[DFT-PBEsol] Pb₂SeTe (space group P4mm), under uniaxial strain of +1% in the [001] direction, other dimensions fixed (remark: without LO-TO splitting): maximum zone-center phonon frequency (no LO-TO splitting) = 101 cm⁻¹
[PBE+D3(BJ)] SnSSe (space group R3m): D(E) averaged from about 0.2 eV below to about 0.2 eV above E_F = 0.322 states/eV per atom, average v_F = 5.570 10⁵ m/s, single-crystal elastic constant C11 = 107.6 GPa, single-crystal elastic constant C12 = 43.55 GPa, single-crystal elastic constant C13 = 32.49 GPa, single-crystal elastic constant C33 = 65.21 GPa
[AM05] AgCu₃Ru₂S₆ (space group C2/m): D(E) averaged from about 0.4 eV below to about 0.4 eV above E_F = 0.669 states/eV per atom
[MACE-MPA-0+D3(BJ) (machine-learned potential)] InGaS₂ (space group P6̄m2), at the lattice parameters of InGaSe₂: lowest optical phonon frequency at Γ (imaginary shown as negative) = 14.35 cm⁻¹
[PET-OMat-S (machine-learned potential)] MgCuO₂ (space group P6̄m2): volume = 11 Å³ per atom
[DFT-PBEsol] Ag₂FCl (space group P4/mmm): single-crystal elastic constant C11 = 67.87 GPa, single-crystal elastic constant C12 = 63.85 GPa, single-crystal elastic constant C13 = 49.69 GPa, single-crystal elastic constant C33 = 120.6 GPa, single-crystal elastic constant C44 = -0.61 GPa
[DFT (LDA)] Fe4N (space group P-43m): magnetic moment per atom = 1.8 μB per atom [lab value: Fe4N (Pm-3m): saturation moment per atom = 1.78 μB]
[DFT-PBEsol] β-InGaO₃: m_e* = 0.21 mₑ
[EAM (force field)] FeCoNi (space group Imm2): volume = 11 Å³ per atom
[EAM (force field)] elemental silver (Ag) (space group Im3̄m): volume = 18 Å³ per atom [lab value: Ag (Fm-3m): volume = 16.87 Å³/atom (diffraction)]
[DFT-PBEsol] chromium(III) oxychloride (CrOCl) (space group P2/c): largest on-site spin moment = 2.594 Bohr magnetons
[PET-OMat-S (machine-learned potential)] Li4NiHg2Sn (space group R3m): single-crystal elastic constant C44 = 16.92 GPa, polycrystalline Poisson's ratio ν (Hill average) = 0.321, polycrystalline longitudinal sound velocity = 3.143 km/s, S-wave velocity of the polycrystalline material = 1.615 km/s, elastic-constant Debye temperature T_D = 210.2 K
[DFT-PBEsol] ScInO3 (space group R3c), at 12 GPa: lowest optical phonon frequency at Γ (imaginary shown as negative) = 149.6 cm⁻¹, mean electronic dielectric constant ε_∞ = 4.712, mean long-wavelength refractive index = 2.171, birefringence n_∥ − n_⊥ relative to the optic axis = -0.084
[DFT-PBE] RuCuAl (space group F-43m): volume = 15 Å³ per atom
[DFT (LDA)] B1 indium(III) nitride, at the lattice parameters of ZrN: theoretical energy band gap = 0.3 eV [lab value: unstrained InN (P63mc): band gap = 0.7 eV (300 K, direct)]
[rev-vdW-DF2] Ga₂InB₃P₆ (space group P3m1): volume = 17 Å³ per atom
[rev-vdW-DF2] CrSSe (space group P3m1), (0001)-plane biaxial strain: -4.5%: D(E) averaged from about 0.2 eV below to about 0.2 eV above E_F = 0.721 states/eV per atom, average v_F = 2.525 10⁵ m/s, degree of spin polarisation around E_F = 73.85 %, largest on-site spin moment = 2.239 Bohr magnetons, elastic strain energy = 33.71 meV/atom, average in-plane stress (tensile positive) = -6.335 GPa
[SCAN] HfZrAs2P2 (space group Pm), +2.4% uniaxial strain along [100], other dimensions held: theoretical energy band gap = 0.0 eV
[SevenNet-0 (machine-learned potential)] TiCoZn₂ (space group P4/mmm): single-crystal elastic constant C44 = 98.98 GPa, polycrystalline Poisson's ratio ν (Hill average) = 0.353, polycrystalline longitudinal sound velocity = 5.275 km/s, S-wave velocity of the polycrystalline material = 2.511 km/s, elastic-constant Debye temperature T_D = 353.9 K
[DFT-PBEsol] zinc-blende scandium mononitride (remark: doubtful): directional harmonic mean hole mass ⟨1/m_h*⟩⁻¹ = 1.645 mₑ
[B3LYP] Pb₂SnTiO₆ (space group R3m): theoretical minimum direct band gap = 4.236 eV
[DFT-PBEsol] CuMnSb (space group I-4m2), -4.5% uniaxial strain along [100], other dimensions held: D(E) averaged from about 0.4 eV below to about 0.4 eV above E_F = 0.435 states/eV per atom, largest on-site spin moment = 3.735 Bohr magnetons, elastic strain energy = 17.91 meV/atom, uniaxial stress (tension positive) = -7.043 GPa [lab value: unstrained CuMnSb (F-43m): ordered moment = 3.8 μB (single crystal, for Mn, single-crystal neutron diffraction at low temperature)]
[vdW-DF2] Li₃Zn (space group Fm3̄m), at the lattice parameters of Li₃Au: lowest optical phonon frequency at Γ (imaginary shown as negative) = 140.5 cm⁻¹
[DFT-PBE] NbW6 (space group Fmmm): ΔE_f = 0.0 eV/atom